- niobium arsenide (I4_1md, tetragonal), lattice fixed to that of NbP: DFT-PBE bulk modulus K 246 GPa; vs experiment: NbAs (tetragonal, I41md): bulk modulus 180 GPa (high-pressure XRD)